Calculated properties

Rb2PdOSe in Imm2, shear strain of +3.6% between the [010] and [001] directions by PET-OMat-S (machine-learned potential) -> lowest ω_opt(Γ) (< 0 if imaginary) 44.65 1/cm
SrCaSF2 in I4mm, periodic 1/1 multilayer by PBEsol -> maximum phonon frequency at Γ (simulation cell) 355.8 1/cm
Cd2Sn2As2PSb in C2 by PET-OMAD-S (machine-learned potential) -> B0 53 GPa
Ti2PtSi2 in P4/mbm by HSE06 (remark: doubtful: it includes the strain energy of another functional's geometry) -> E_form -1.00 eV per atom
BaAl4 in I4/mmm by PBEsol -> elastic constant C33 115.8 GPa, elastic constant C44 33.43 GPa, isotropic Poisson ratio (VRH) 0.244, speed of sound (longitudinal, polycrystalline) 5.344 km s⁻¹, aggregate shear-wave velocity VS 3.110 km s⁻¹, elastic Debye temperature θD 361.7 K
In2SbTe in P4/mmm, on the lattice of Sc2SbTe by OFR2 -> density of states within about 0.2 eV of the Fermi energy 0.260 states/eV per atom, mean Fermi velocity ⟨vF⟩ 11.68 10⁵ m/s
AgCu2SbTe4 in I-42m, under biaxial strain of +0.75% in the (110) plane by r2SCAN+D3(BJ) -> density of states within about 0.2 eV of the Fermi energy 0.163 states/eV per atom, E_strained − E_unstrained 0.881 meV atom⁻¹, mean in-plane stress σ∥ (positive = tensile) 0.651 GPa
As2S2Se in R-3m by RPA@r2SCAN -> E_form -0.08 eV per atom
ZnHgSe2 in P3m1 by r2SCAN+SOC -> atomic volume 25.9 Å^3/atom
SiSn in P63mc by PET-OMAD-S (machine-learned potential) -> atomic volume 26.9 Å^3/atom
TaW2Ru2 in I4/mmm by LDA (VWN) -> computed energy band gap 0.00 eV
Cd4MgSe2Te3 in Imm2 by BEEF-vdW -> atomic volume 34.1 Å^3/atom
ScRuNiGa in F-43m, at the lattice parameters of ScRuNiAl by r2SCAN -> avg. NN distance rNN 2.637 angstrom, mean distance between the gallium site and the 8 closest atoms 2.637 angstrom
BaZrO3 in P63/mmc by r2SCAN -> E_form -3.53 eV per atom [experimental value: BaZrO3 (Pm-3m): formation enthalpy = -1780 kJ/mol (298 K, Barin's thermochemical tables)]
ZrV2N in P4/nmm by PBEsol -> elastic constant C33 363.5 GPa, elastic constant C44 32.48 GPa, isotropic Poisson ratio (VRH) 0.351, speed of sound (longitudinal, polycrystalline) 6.851 km s⁻¹, aggregate shear-wave velocity VS 3.281 km s⁻¹, elastic Debye temperature θD 470.2 K
HgHfF6 in R-3 by PBEsol -> atomic volume 18.5 Å^3/atom
HgSbAs in P3m1 by HSE06 -> computed energy band gap 0.00 eV
VTaC2 in R-3m by MACE-MPA-0 (machine-learned potential) -> atomic volume 10.1 Å^3/atom
FePtNi in I4mm, under biaxial strain of +1.6% in the (110) plane by r2SCAN -> density of states within about 0.2 eV of the Fermi energy 0.696 states/eV per atom, mean Fermi velocity ⟨vF⟩ 4.622 10⁵ m/s, spin polarization near EF -54.46 %, largest on-site spin moment 3.220 μ_B, E_strained − E_unstrained 4.549 meV atom⁻¹, mean in-plane stress σ∥ (positive = tensile) 3.350 GPa
Hf2N in Pnnm by SevenNet-0 (machine-learned potential) (remark: without LO-TO splitting) -> top zone-centre optical mode 449 1/cm
SrLaPd2 in P4/mmm by PBEsol -> density of states within about 0.2 eV of the Fermi energy 0.495 states/eV per atom, Hill shear modulus 21.13 GPa, VRH-averaged elastic modulus E 56.25 GPa, elastic constant C11 92.85 GPa, elastic constant C12 42.64 GPa, elastic constant C13 33.60 GPa
YSc2In3S6 in C2/m, at the lattice parameters of YSc2In3Se6 by mTASK -> computed energy band gap 1.81 eV
FrCs3I4 in Cmmm, at the lattice parameters of FrCs3Br4 by PBEsol -> computed energy band gap 3.95 eV
Ni2Al3In in Pn-3m by MACE-MPA-0 (machine-learned potential) -> E_form -0.31 eV per atom
Pd3Zn in Pm-3m, under biaxial strain of +1.5% in the (001) plane by r2SCAN-L -> atomic volume 14.9 Å^3/atom
Au3NbTe4 in P-43m, -3% biaxial strain parallel to (110), zero out-of-plane strain by PBEsol (remark: without LO-TO splitting) -> top zone-centre optical mode 226 1/cm
Lu2Se3 in C2/m by r2SCAN (remark: without LO-TO splitting) -> top zone-centre optical mode 199 1/cm
Rh2ZnGe in P4/mmm by HSE12s -> computed energy band gap 0.00 eV
W2TaSi2C5 in P3m1 by r2SCAN -> computed energy band gap 0.00 eV
ZrAgCd2 in P4/mmm by r2SCAN -> theoretical density 8.613 g/cm^3, avg. NN distance rNN 3.040 angstrom, lattice constant a 4.300 angstrom, unit cell dimension c 4.421 angstrom, mean distance between the cadmium site and the 12 closest atoms 3.069 angstrom
Ir2RhZn in I-4m2 by SCAN -> density of states within about 0.2 eV of the Fermi energy 0.553 states/eV per atom, mean Fermi velocity ⟨vF⟩ 4.507 10⁵ m/s
Ga6As5Sb in Pmm2 by PET-OMat-S+D3(BJ) (machine-learned potential) -> elastic Debye temperature θD 304.2 K